First-principles data

1. tetragonal intermetallic Nb6MoZn [I4/mmm]: r²SCAN+SOC density of electronic states g(E) within roughly 0.2 eV on either side of the Fermi level 1.056 states/eV per atom
2. tetragonal KHBr2 [I4/mcm]: PET-MAD-S 1.6 (machine-learned potential) atomic volume 28 Å3/atom
3. tetragonal intermetallic Nb2Rh2In [I4/mmm]: optPBE-vdW atomic volume 17 Å3/atom
4. CoNiB2 [Amm2]: MACE-MPA-0 (machine-learned potential) bulk modulus K 254 GPa
5. triclinic Pb4S3O5 [P1]: GAM (remark: doubtful: it includes the strain energy of another functional's geometry) enthalpy of formation -0.2 eV per atom
6. MgZn2O3 [I-4m2]: HSE06 computed minimum vertical band gap 3.173 eV; vs expt.: MgZn2O3 (alloy, P63mc): band gap 3.99 eV (film, optical transmission)
7. tetragonal magnesium yttrium indium oxide Mg2YIn5O2 [I4/mmm]: r²SCAN+rVV10 density of electronic states g(E) within roughly 0.4 eV on either side of the Fermi level 0.392 states/eV per atom
8. Ba2SrCa [F-43m]: PBEsol free-carrier plasma energy averaged over all directions 1.740 eV, mean ρ_0 × λ over crystal directions 40.52 10⁻¹⁶ Ω m², ν_VRH 0.250
9. tetragonal intermetallic TiAu2Zn [P4/mmm]: OFR2 atomic volume 16 Å3/atom
10. trigonal cesium lithium cadmium fluoride CsLiCdF6 [P312]: r2SCAN atomic volume 18 Å3/atom
11. tetragonal iron gallium telluride FeGa2Te4 [P-42m]: PBEsol (remark: not the ground state) magnetic moment per atom 0.6 μB/atom
12. AlBN2 [Pmc21], at 2 GPa: PET-OMat-S (machine-learned potential) atomic volume 8 Å3/atom